Simulation summary

We ran r2SCAN+U on rhombohedral Ni2O6SbSc in R3, #146 and found that its calculated E_gap is 3.5 eV. When GaLi5Se4 (monoclinic Li5GaS4-type, P21/m) is measured, the band gap is 3.2 eV (powder, diffuse reflectance spectroscopy). When monoclinic GaLi5Se4 in Pm, #6 is calculated with HSEsol, the calculated E_gap is 2.2 eV. When tetragonal CaF5Tl in P4/mmm, #123 is calculated with r2SCAN, the calculated E_gap is 2.1 eV. We ran r2SCAN on trigonal N2SeU2 in P-3m1, #164 and found that its calculated E_gap is 0.0 eV. We ran HSE06 on hexagonal BiCsRb2 in P63mc, #186 and found that its calculated E_gap is 0.3 eV. We ran r2SCAN on hexagonal Co4CuY in P-6m2, #187 and found that its calculated E_gap is 0.0 eV. We ran HSE06 on α-tetraphosphorus tetrasulfide in C2/c, #15 and found that its calculated E_gap is 2.9 eV. We ran HSE06 on rhombohedral F3K in R-3m, #166 and found that its calculated E_gap is 4.6 eV.